Calculated properties

## NiCo$_{6}$Ru (Pm)
MACE-MPA-0 (machine-learned potential) results
volume: 11 Å³/atom

## Ir$_{3}$LaGeSi (P6/mmm)
r2SCAN results
density of states within about 0.4 eV of the Fermi level: 0.276 states/eV per atom

## HfTe$_{2}$I$_{2}$, free-standing 2D crystal
r2SCAN results
calculated smallest direct gap: 1.429 eV

## ReMoSe$_{4}$ (P-6m2), at 6 GPa
r2SCAN+rVV10 results
calculated band gap: 0.0 eV

## AlInP$_{2}$ (P-4m2), -1% [001] uniaxial strain
PBEsol results
volume: 23 Å³/atom

## Sn$_{4}$Cs$_{2}$Cl$_{5}$Br$_{5}$ (Cm), +1.2% [100] uniaxial strain
PBE results
energy relative to the unstrained cell: 0.030 meV/atom
uniaxial stress, positive in tension: 0.135 GPa

## In$_{3}$PAs$_{2}$ (Pmm2), (001) biaxial strain, ε = -2%
PBEsol results
remark: without LO-TO splitting
highest zone-center phonon: 322 cm-1

## CuRh$_{2}$ (I4/mcm)
PBE results
magnetic moment: 0.6 μB/atom

## NbTaNa$_{2}$O$_{6}$ (P4/mmm), -3% [100] uniaxial strain
PBEsol results
lattice constant c: 7.926 Å
density: 5.744 g/cm³
mean distance to the nearest neighbour: 2.106 Å
shortest distance from Nb to its first shell of neighbours: 1.914 Å
longest distance from Nb to its first shell of neighbours: 1.982 Å
mean transverse strain: 0.433 %

## Hf2ZrS3Se3 (P3m1)
PET-MAD-S 1.6+D3(BJ) (machine-learned potential) results
bulk modulus: 33 GPa

## Sn$_{2}$HfO$_{6}$ (I4/mmm)
PBEsol results
shear modulus (Hill average): 69.17 GPa
Young's modulus (Hill average): 188.5 GPa
elastic constant C11: 331.4 GPa
elastic constant C12: 275.5 GPa
elastic constant C13: 77.48 GPa

## In$_{2}$CaSi$_{2}$ (P4mm), (001) biaxial strain, ε = +2%
PET-MAD-S 1.6 (machine-learned potential) results
volume: 29 Å³/atom

## Ba2MnIn2O6 (I4/mmm)
PBE+U results
formation energy: -2.2 eV/atom

## FeCo3 (Pmm2), -1% biaxial strain in the (001) plane
PBEsol results
volume: 11 Å³/atom

## Pt$_{3}$Y (Pm-3m), in the ScPt$_{3}$ lattice
PBE results
density of states within about 0.2 eV of the Fermi level: 0.617 states/eV per atom
mean Fermi velocity: 4.350 10⁵ m/s

## Pb2NiMoO6 (Fm-3m)
PET-OMat-S (machine-learned potential) results
lowest optical phonon at the zone centre (negative if imaginary): -122.2 cm⁻¹

## HfZrSiGe (Pmm2)
PET-OMAD-S (machine-learned potential) results
remark: without LO-TO splitting
highest zone-center phonon: 341 cm-1

## Ag$_{2}$TeO$_{3}$ (Pma2)
MACE-MPA-0+D3(BJ) (machine-learned potential) results
highest zone-centre vibration of the computed cell: 611.7 cm⁻¹

## Hg$_{2}$SeS (P-4m2), (100) in-plane biaxial strain of -3.6%, no out-of-plane cell relaxation
Stillinger-Weber (force field) results
lowest optical phonon at the zone centre (negative if imaginary): 67.60 cm⁻¹

## rock-salt LiCl (Fm-3m)
HSE06@PBE results
calculated smallest direct gap: 7.763 eV
experimental value: band gap = 9.4 eV

## Ba2SrNi6P6 (Immm)
PBE results
largest spin moment on one atom: 0.000 μB

## Be$_{2}$MgP$_{2}$ (P-3m1)
PBE results
calculated smallest direct gap: 2.753 eV

## Nb5ZrN6 (P-3m1), on the lattice of Hf5ZrN6
PBE results
density of states within about 0.4 eV of the Fermi level: 0.506 states/eV per atom

## WS$_{2}$ (P2$_{1}$/c)
MACE-MPA-0 (machine-learned potential) results
formation energy: -0.4 eV/atom
experimental value: WS2 (hexagonal, P63/mmc): formation enthalpy = -259.4 kJ/mol (298 K)